monoclinic Pd₈SnPb₃Ge₄ (#8) by GGA-PBE → calculated band gap 0.00 eV
orthorhombic BiSbSn₂O₇ (#74) by PBE0@PBE → calculated band gap 3.72 eV
(112̄0)-oriented hexagonal IrPtAu₂ surface (#187), 6.9 Å film by LDA → calculated band gap 0.00 eV
monoclinic ordered W₀.₅Mo₀.₅S₁.₂₅Se₀.₇₅ (#8), 2D slab, 2 layers by LDA → calculated band gap 1.12 eV
(112̄0)-oriented layered α-LiAlO₂ surface, 5.6 Å film by PBE0@PBE → calculated band gap 5.90 eV
(100)-oriented monoclinic ordered Hf₁.₅Ti₀.₅NbN₃ surface (#12), 13.4 Å film by GGA-PBE → calculated band gap 0.00 eV
(110)-oriented marcasite-type CuSe₂ surface, 7.9 Å film by PBE+D3(BJ) → calculated band gap 0.00 eV [measured: bulk CuSe2 (Pa-3): band gap = 0 eV (a metal, no gap)]
(001)-oriented monoclinic W₅Mo₂ surface (#12), 15.8 Å film by GGA-PBE → calculated band gap 0.00 eV